formula	space group	case	experiment	functional	result
K2AgBr7	I4/mmm	-	-	r2SCAN	enthalpy of formation -0.98 eV/atom
ludlamite H8Fe3P2O12	-	-	ordered moment = 4.6 μB (for Fe, neutron diffraction)	PBEsol+SOC	maximum spin magnetic moment on a single atom 3.608 μ_B; maximum absolute site-resolved orbital moment m_orb 0.114 μ_B
LiSnH	P21/m	-	-	PBEsol	G_Hill 19.74 GPa; Hill Young's modulus E_H 47.21 GPa; Hill-averaged Poisson ratio 0.196; speed of sound (longitudinal, polycrystalline) 3.469 km s⁻¹; polycrystalline transverse sound velocity 2.134 km s⁻¹; Debye temperature (elastic) 277.2 K
Al3SbAs2	P-3m1	-	-	LAK	near-Fermi-level density of states (DOS, window half-width ≈ 0.2 eV) 0.304 states/eV per atom
ordered Cd0.5Mg0.5Se	P3m1	-	-	HSE06@PBE	calculated band gap E_g 2.09 eV
Mn3Pt	P-4m2	biaxially strained by +1.5% in the (100) plane	unstrained Mn3Pt (Pm-3m): ordered moment = 3 μB (for Mn, 77 K, neutron powder diffraction)	MS-B86bl	near-Fermi-level density of states (DOS, window half-width ≈ 0.4 eV) 0.696 states/eV per atom; maximum spin magnetic moment on a single atom 3.367 μ_B
ordered CdGa1.5Al0.5In	C2/m	-	-	r2SCAN	near-Fermi-level density of states (DOS, window half-width ≈ 0.2 eV) 0.364 states/eV per atom
ordered IrSnSe0.5S0.5	Pc	biaxially strained by +2.4% in the (010) plane	-	PBEsol	electron effective mass m* 1.95 m0
La2CuAu3Sn4	P-4m2	biaxially strained by +1.6% in the (110) plane	-	PBEsol	calculated band gap E_g 0.00 eV
ordered NaAl0.25Ga0.75O2	P1	-	-	r2SCAN	enthalpy of formation -2.28 eV/atom
Mg2SnS4	I-42m	-	-	PBEsol	lowest optical-branch frequency at the BZ center (negative for an imaginary mode) 99.13 cm⁻¹; average high-frequency dielectric constant 4.766; isotropically averaged refractive index n(λ → ∞) 2.183; optical anisotropy Δn (n_e − n_o) 0.055
TiTaPt2AlCu3	Pmm2	biaxially strained by -3% in the (001) plane	-	BLYP	near-Fermi-level density of states (DOS, window half-width ≈ 0.2 eV) 0.656 states/eV per atom
Cu2GaScO4	P-3m1	-	-	PBEsol	G_Hill 50.21 GPa; Hill Young's modulus E_H 135.8 GPa; elastic modulus C11 215.6 GPa; elastic modulus C12 80.59 GPa; elastic modulus C13 109.0 GPa
Pb2MnTe4	R-3m	-	-	rev-vdW-DF2	near-Fermi-level density of states (DOS, window half-width ≈ 0.2 eV) 0.493 states/eV per atom; spin polarisation in the vicinity of the Fermi level 55.31 %; maximum spin magnetic moment on a single atom 3.603 μ_B
ordered In0.625Ga0.375Se	Pm	same cell size and shape as In5Ga3S8	-	r²SCANh	calculated min. direct gap 1.866 eV
C14H8Se2	P21/c	-	volume = 12.07 Å³/atom (298 K, diffraction)	r²SCAN+D4	atomic volume 11.6 Å³/atom
AuAsS4	C2/c	-	-	HSE06	mass per unit volume 4.435 g/cm^3; mean nearest-neighbour (NN) spacing 2.214 Å; lattice constant a 8.999 Å; cell length b 7.578 Å; unit cell dimension c 8.898 Å; β angle of the conventional unit cell 99.00 degrees
ordered Sn0.2Ge0.4Si0.4	Imm2	-	-	SevenNet-0 (machine-learned potential)	G_Hill 21.43 GPa; Hill Young's modulus E_H 57.45 GPa; Hill-averaged Poisson ratio 0.341; empirical Vickers hardness estimate 3.235 GPa; speed of sound (longitudinal, polycrystalline) 4.500 km s⁻¹; polycrystalline transverse sound velocity 2.211 km s⁻¹
RuCo2NiAl2	P3m1	under 2.5 GPa	-	CHGNet 0.3.0 (machine-learned potential)	atomic volume 11.9 Å³/atom
SnGe2STe2	P-3m1	under 3 GPa	-	HSE06	near-Fermi-level density of states (DOS, window half-width ≈ 0.2 eV) 0.021 states/eV per atom
VCoGe2	P4/nmm	biaxially strained by +0.5% in the (001) plane	-	r²SCAN+SOC	near-Fermi-level density of states (DOS, window half-width ≈ 0.2 eV) 0.701 states/eV per atom
MnReB8	P2/m	-	-	SCAN+rVV10	atomic volume 7.7 Å³/atom
Au3Ag4In2	C2/m	-	-	HSE06	atomic volume 18.4 Å³/atom
CrTiN2	Cm	-	-	r2SCAN	calculated band gap E_g 0.00 eV
Pb3Ge5	R3m	same cell size and shape as Sn3Ge5	-	PBEsol	near-Fermi-level density of states (DOS, window half-width ≈ 0.2 eV) 0.256 states/eV per atom
AuPbBi	P3m1	+2% biaxial strain in the (0001) plane	-	r2SCAN	strain component in the direction normal to (0001) -2.321 %
Ta2CrGe3C6	P3m1	same cell size and shape as Ta2TiGe3C6	-	PBEsol	near-Fermi-level density of states (DOS, window half-width ≈ 0.4 eV) 0.332 states/eV per atom; spin polarisation in the vicinity of the Fermi level 14.16 %; G_Hill 87.39 GPa; Hill Young's modulus E_H 221.9 GPa; elastic modulus C11 331.4 GPa; elastic modulus C12 96.65 GPa
FePt6In	P4/mmm	-	-	PBEsol	atomic volume 15.1 Å³/atom
Fe3In	P63/mmc	spins up-up-down	-	LDA (VWN)	near-Fermi-level density of states (DOS, window half-width ≈ 0.2 eV) 1.647 states/eV per atom; spin polarisation in the vicinity of the Fermi level 7.66 %; maximum spin magnetic moment on a single atom 2.032 μ_B; total energy with respect to the ferromagnetically initialised state 238.2 meV per Fe atom
ordered Hf0.5Zr0.5Mo2O8	C2/m	uniaxial strain ε = +1% along [100]	-	PET-OMAD-S (machine-learned potential)	atomic volume 16.6 Å³/atom
La3Se4	R-3m	-	La3Se4 (I-43d): volume = 26.45 Å³/atom (diffraction)	rVV10	atomic volume 32.1 Å³/atom
PdCu2Al3	P4/mmm	biaxially strained by +0.8% in the (001) plane	-	HSE12	calculated band gap E_g 0.00 eV